| Formula | Space group | Case | Functional | Average volume per atom [Å³/atom] | measured |
|---|---|---|---|---|---|
| monoclinic Cu2AgNi | No. 3 | under biaxial strain of +1.5% in the (001) plane | DFT (PBEsol) | 12.7 | - |
| monoclinic Bi2AuMg4Sb3 | No. 6 | uniaxial [100] strain of +1.2% | DFT (PBE) | 31.1 | - |
| orthorhombic indium (In) | No. 67 | at 1 GPa | DFT (PBE) | 26.7 | In (I4/mmm) at ambient pressure: volume = 25.49 Å³/atom (diffraction) |
| tetragonal Ru3Sr2BaO9 | No. 123 | - | MACE-MPA-0 (machine-learned potential) | 12.9 | - |
| CdHg4Te5 | R3m | - | DFT (PBEsol) | 34.5 | - |
| Ta2NbW2C5 | R-3m | at 2.5 GPa | DFT (PBEsol) | 10.6 | - |
| hexagonal InTaS2 | No. 187 | - | DFT (PBEsol) | 20.4 | - |
| tetragonal Sn3Mg5Rb2 | No. 139 | - | PET-OMAD-S (machine-learned potential) | 29.6 | - |
| tetragonal Cs2GeSnI6 | No. 83 | - | DFT (PBEsol) | 42.8 | - |
| tetragonal SnTi2PbO6 | No. 123 | at 3 GPa | LDA+U | 11.7 | - |
| rhombohedral AlIn6P5As2 | No. 160 | - | PET-OMat-S (machine-learned potential) | 26.5 | - |
| hexagonal MoVS2Se2 | No. 187 | under biaxial strain of +2.4% in the (0001) plane | PBE+D3(BJ) | 18.9 | - |
| SbGaAl2N4 | Pm | - | DFT (PBEsol) | 12.4 | - |
| rhombohedral Al2VBiO6 | No. 146 | - | PET-OMat-S (machine-learned potential) | 10.6 | - |
| Ga3Al3NAs5 | Pm | +2.4% uniaxial strain along [001] | DFT (PBEsol) | 20.5 | - |
| PbSi2Ge3 | I-4m2 | - | DFT (PBEsol) | 24.2 | - |
| Sn2Si4C5Ge | P3m1 | -3% biaxial strain in the (0001) plane | rev-vdW-DF2 | 13.2 | - |
| monoclinic Ag3Na3Au2Se4 | No. 8 | - | MACE-MPA-0 (machine-learned potential) | 27.0 | - |
| rhombohedral Al3InO6 | No. 155 | under biaxial strain of +1% in the (0001) plane | PET-OMAD-S+D3(BJ) (machine-learned potential) | 9.5 | - |
| tetragonal trimolybdenum phosphide (Mo3P) | No. 121 | uniaxial [100] strain of -0.8% | DFT (PBEsol) | 14.2 | unstrained Mo3P (I-42m): volume = 14.46 Å³/atom (173 K, diffraction) |
| cubic Laves phase V2Zr | - | - | AM05 | 16.0 | volume = 17.01 Å³/atom (diffraction) |
| tetragonal PbBaCs2Br6 | No. 123 | - | DFT (PBE) | 47.2 | - |
| monoclinic AlGa2P3 | No. 8 | Cm configuration, 39% heteroatomic pairs | DFT-LDA | 19.7 | - |
| orthorhombic VMnO4 | No. 63 | - | DFT-LDA | 10.5 | - |
| Al5PAs2Sb2 | Imm2 | - | SevenNet-l3i5 (machine-learned potential) | 25.6 | - |
| hexagonal soda ash | - | - | DFT (PBE) | 12.8 | Na2CO3 (C2/m): volume = 11.39 Å³/atom (110 K, diffraction) |
| B2NP | R3m | - | DFT (PBEsol) | 8.7 | - |
| hexagonal Ti3B2Si | No. 194 | - | DFT (PBEsol) | 12.9 | - |
| ZrRuSi | P-62m | +2% biaxial strain in the (11-20) plane | PET-MAD-S 1.6 (machine-learned potential) | 16.3 | unstrained ZrRuSi (P-62m): volume = 15.78 Å³/atom (diffraction) |
| orthorhombic Sn2NiAg5 | No. 25 | - | DFT (r2SCAN) | 17.7 | - |
| C15 Laves phase BaPd2 | Fd-3m | - | DFT (PBE) | 22.0 | - |
| orthorhombic GaCu2Ag3Ni2 | No. 47 | at 6 GPa | DFT (PBE) | 13.6 | - |